First-principles data

Formula	Symmetry	Case	observed	Functional	Remark	Result
Na3H6PO7	R3	-	-	PBE	-	V/N 9 Å³ per atom
orthorhombic MnOF	Pnma	(100)-plane biaxial strain: -0.5%	-	rev-vdW-DF2	-	magnetic moment per atom 1.3 μB/atom
cubic AlCo₂Mo	Fm3̄m	[001] axis strained by +3%, remaining dimensions unchanged	-	LDA	-	density of states within about 0.2 eV of the Fermi energy 1.166 states/eV per atom; Fermi-surface average of vF 2.025 10⁵ m/s; spin polarization near the Fermi level -32.80 %; largest local spin magnetic moment μ_spin 0.772 μ_B; energy difference ΔE with respect to the unstrained lattice 6.831 meV per atom; stress along the uniaxial loading direction (positive for tension) 6.160 GPa
tetragonal Ga₂Fe₉Si	I4/mmm	-	-	PET-OMat-S (machine-learned potential)	without LO-TO splitting	highest optical phonon frequency at Γ 339 cm⁻¹
In8TeSSe6	R3m	-3% biaxial strain in the (0001) plane, other dimensions held	-	r2SCAN+D3(BJ)	-	theoretical band gap 1.1 eV
orthorhombic Hf₂Mg₃O₇	Cmc2₁	+4.5% biaxial strain parallel to (001), zero out-of-plane strain	-	r2SCAN	-	electron band mass 0.40 mₑ
hexagonal La₂O₃	P3̄m1	ε_[0001] = +2%, uniaxial	unstrained La2O3 (P-3m1): band gap 6.0 eV	PBE	-	theoretical band gap 3.9 eV
trigonal Al₂GaAs₃	P3m1	-	-	PET-MAD-S 1.6 (machine-learned potential)	-	shear modulus (VRH average) 39.99 GPa; Hill-averaged Young's modulus 100.1 GPa
hexagonal ReSeTe	P6̄m2	-	-	PBE+D3(BJ)	-	density of states within about 0.2 eV of the Fermi energy 0.855 states/eV per atom; spin polarization near the Fermi level 13.38 %; largest local spin magnetic moment μ_spin 0.535 μ_B
rhombohedral NbTaCN	R3m	-	-	r2SCAN	-	density of states within about 0.2 eV of the Fermi energy 0.266 states/eV per atom; Fermi-surface average of vF 8.269 10⁵ m/s
orthorhombic Sn₂NiCu₂Ag₃	Amm2	(010)-plane biaxial strain: -2.25%	-	PBEsol	-	density of states within about 0.2 eV of the Fermi energy 0.403 states/eV per atom; energy difference ΔE with respect to the unstrained lattice 6.550 meV per atom; average of the two in-plane principal stresses (tension taken as positive) -2.933 GPa
cubic double perovskite WNiSr₂O₆	-	(111)-plane biaxial strain: -2.4%	WNiSr2O6 (tetragonal double perovskite, I4/m): density 6.97 g/cm³ (powder, nanostructure, 292 K, X-ray density, nanocrystalline, 49 nm crystallites, XRD Rietveld refinement)	PBEsol	-	a 7.771 Å; D_calc 7.283 g/cc; nearest-neighbor distance averaged over all atoms 2.073 Å; minimum first-shell coordination distance d_min of Sr 2.706 Å; d_max from Sr to its first coordination shell 2.791 Å; strain perpendicular to the (111) plane 2.089 %
monoclinic Al₂InYN₄	P2/m	-	-	SevenNet-l3i5 (machine-learned potential)	-	shear modulus (VRH average) 87.37 GPa; Hill-averaged Young's modulus 227.7 GPa; Poisson's ratio from the Hill-averaged bulk and shear moduli 0.303; longitudinal acoustic velocity (polycrystalline average) 7.264 km s⁻¹; speed of sound (shear waves, polycrystal) 3.860 km s⁻¹; θD from elastic constants 575.6 K
thortveitite-type Mn₂P₂O₇	C2/m	(100)-plane biaxial strain: +1%	unstrained Mn2P2O7 (C2/m): volume 11.45 Å³/atom (diffraction)	SevenNet-0 (machine-learned potential)	-	V/N 12 Å³ per atom
tetragonal NbBa₂InO₆	P4/mmm	-	-	SevenNet-0 (machine-learned potential)	-	lowest zone-center optical phonon frequency (negative if imaginary) -201.9 cm⁻¹
tetragonal SnAs₂S₂Te₂	I4̄m2	-	-	PBE	doubtful	density of states within about 0.2 eV of the Fermi energy 0.604 states/eV per atom
MoSe₂	-	atomically thin sheet	-	PBEsol	-	theoretical minimum vertical band gap 1.591 eV
TaIrCo2	P4/mmm	at 5 GPa	-	PBEsol	-	V/N 12 Å³ per atom
zinc blende Si₀.₅Ge₀.₅	-	-	Si0.5Ge0.5 (alloy, amorphous): optical gap 1.45 eV (film, hydrogenated a-Si,Ge:H, about 50 at.% Ge, glow discharge, Tauc plot)	HSE06	-	theoretical band gap 1.2 eV
hexagonal Au₂Sr	P6/mmm	(0001)-plane biaxial strain: -1%	-	PBE	-	a 4.752 Å; unit cell dimension c 3.991 Å; D_calc 10.25 g/cc; nearest-neighbor distance averaged over all atoms 2.960 Å; minimum first-shell coordination distance d_min of Au 2.743 Å; d_max from Au to its first coordination shell 2.743 Å
cubic ordered Si₀.₆₂₅Ge₀.₃₇₅	P4̄3m	ε_[110] = -2.25%, uniaxial	-	GW (G₀W₀@PBEsol)	-	theoretical band gap 0.6 eV
AuSn8Sb	C222	+2.25% biaxial strain in the (001) plane, other dimensions held	-	r2SCAN	-	nearest-neighbor distance averaged over all atoms 2.960 Å; minimum first-shell coordination distance d_min of Au 2.891 Å; d_max from Au to its first coordination shell 2.988 Å
rhombohedral Ga₂PI	R3m	-	-	PBE	-	harmonic average of the effective mass of holes over crystal directions 0.393 mₑ
hexagonal ordered Sn₀.₅Ge₀.₅	P6₃mc	-	-	PBE	-	E_form 0.0 eV atom⁻¹